Computed values

CuIn5S8 (P-42m, #111) by DFT-HSE06 => calculated band gap 1.5 eV; vs measured: CuIn5S8 (alloy, Fd-3m): band gap 1.28 eV (300 K, photoresponse edge of a surface barrier)
UCo2Ga (P63/mmc, #194) by DFT-r2SCAN => volume 15 Å³ per atom
TmAgTe2(10-11) surface (P-3m1, #164) by r2SCAN+rVV10 (remark: may be polar) => surface energy 0.6 J/m²
CsAsF4(001) surface (P21, #4) by DFT-r2SCAN => ionization energy 7.2 eV
Li2CuGa (F-43m, #216) by DFT-r2SCAN => phonon-limited resistivity at 300 K along the best direction in r2SCAN 7.01 μΩ cm
Ta2O5 (Pmmn) by DFT-r2SCAN => formation energy -3.1 eV per atom; vs measured: Ta2O5 (phase not stated): formation enthalpy -489 kcal/mol (298 K)
C6H5ON2Cl (P21/c, #14) by HSE06+D3 => volume 11 Å³ per atom; vs measured: volume 11.26 Å³/atom (293 K, diffraction)
Cu2ZnGeTe2S2 (C2) by DFT-r2SCAN => electronic permittivity 11.79, lowest optical vibration at Γ 66 cm⁻¹, highest vibration at Γ, with the longitudinal shift 341 cm⁻¹, largest principal static permittivity 15.1
BeIn2O4 (Pnma) by DFT-r2SCAN => bulk modulus 163 GPa
CaAg2S2 (I41/amd, #141) by r2SCAN+rVV10 => formation energy -1.0 eV per atom
PrZnSn (Pnma) by DFT-r2SCAN (remark: 4f moments left out; the magnetic order is undecided) => magnetic moment 0.1 μB per atom
CuZn2AlTe4 (I-42m, #121), temperature: 300 by DFT-PBEsol => lattice thermal conductivity in its best direction at 300 K by the Boltzmann equation in PBEsol 12.35 W/(m K), mean lattice thermal conductivity with one isotope of each element at 300 K by the Boltzmann equation in PBEsol 12.58 W/(m K), share of the heat-carrying phonons' scattering that is by four-phonon collisions at 300 K by the Boltzmann equation in PBEsol 18.0 %, free path beyond which half of the heat is carried at 300 K by the Boltzmann equation in PBEsol 296.7 nm, lattice thermal conductivity along a at 300 K by the Boltzmann equation in PBEsol 12.35 W/(m K), lattice thermal conductivity along b at 300 K by the Boltzmann equation in PBEsol 12.35 W/(m K)
La2GaTe (Cmcm, #63), temperature: 300, mass of: Te, mass: 64.0 by Boltzmann equation in r2SCAN+rVV10, with Te's mass set to 64 (remark: without scattering by electrons or spins; metallic, and in good metals electrons carry most of the heat; the lattice part leaves out scattering by electrons, so may be too high) => mean lattice thermal conductivity at 300 K by the Boltzmann equation in r2SCAN, with one element's mass changed 4.72 W/(m K), lattice thermal conductivity in its best direction at 300 K by the Boltzmann equation in r2SCAN, with one element's mass changed 6.08 W/(m K), lattice thermal conductivity in its worst direction at 300 K by the Boltzmann equation in r2SCAN, with one element's mass changed 2.47 W/(m K), ratio of the best direction's lattice thermal conductivity to the worst's at 300 K by the Boltzmann equation in r2SCAN, with one element's mass changed 2.46, mean lattice thermal conductivity with one isotope of each element at 300 K by the Boltzmann equation in r2SCAN, with one element's mass changed 4.74 W/(m K), lattice thermal conductivity along a at 300 K by the Boltzmann equation in r2SCAN, with one element's mass changed 6.08 W/(m K)
La3SiN (Pnma, #62) by r2SCAN+rVV10 => ratio of the second-greatest to the greatest of the three principal plasma energies 0.87, share of sunlight that a flat surface absorbs 51 %, transmittance of daylight through a film 10 nm thick 31 %, plasmonic quality −ε1/ε2 at 1550 nm 0.33, reflectance at 1550 nm 64 %, contrast of the reflectance between polarisations at 1550 nm 9 points
Li2MgTiO4 (P2/m, #10) by r2SCAN+rVV10 => density 3.49 g/cm³, cohesive energy 5.57 eV/atom
MgZn3O4 (Pmn21), carriers: both by DFT-HSE06 => electron mass in HSE06, in the lightest direction 0.29 mₑ, electron mass in HSE06, in the heaviest direction 0.30 mₑ, assured density-of-states mass of the electrons in HSE06 0.29 mₑ, complexity factor of the electrons in HSE06 1, assured complexity factor of the electrons in HSE06 1, least vertical distance from the electrons' band to the next, near its edge, in HSE06, up to 5 eV 4.35 eV
PbPdBr6 (C2/c, #15) by DFT-r2SCAN => magnetic moment 0.0 μB per atom
InAlTe3 (Cc) by DFT-r2SCAN => lattice thermal conductivity in its best direction at 300 K by the Boltzmann equation in r2SCAN 3.08 W/(m K)
Fe5Ni4 (I4/mmm) by r2SCAN, from the optical spectrum => plasma energy of the free electrons 6.19 eV
half-Heusler LiMgBi by DFT-r2SCAN => volume 26 Å³ per atom
Sr2ZnIrO6 (I4/m, #87) by DFT-r2SCAN => shear modulus 41 GPa, Young's modulus 112 GPa
GeS2 (I-42d, #122) by AMSET without the carriers' screening of phonons (r2SCAN's bands fitted to HSE06's, with spin-orbit coupling) => share of polar phonons in the pure crystal's scattering of electrons at 300 K 97 %, ratio of the best axis's peak power factor with electrons at 300 K by AMSET to the worst axis's at that doping 1.9, peak power factor with electrons at 300 K by AMSET along the best axis 8.8 μW/(cm K²), conductivity with 10¹⁹ electrons per cm³ at 300 K by AMSET 22 S/cm, mobility with 10¹⁹ electrons per cm³ at 300 K by AMSET 14 cm²/(V s)
Ni5Ir (C2/m, #12) by DFT-r2SCAN => largest atomic moment 0.91 μB, magnetisation 0.83 T, size of the spin polarisation at Fermi level 71 %, lead of parallel spins over the best other order 54 meV per magnetic atom
Sn3Te (P4/mmm, #123) by r2SCAN+rVV10 => ratio of the second-greatest to the greatest of the three principal plasma energies 0.92, share of sunlight that a flat surface absorbs 24 %, transmittance of daylight through a film 10 nm thick 12 %, plasmonic quality −ε1/ε2 at 1064 nm 0.24, reflectance at 1064 nm 69 %, contrast of the reflectance between polarisations at 1064 nm 2 points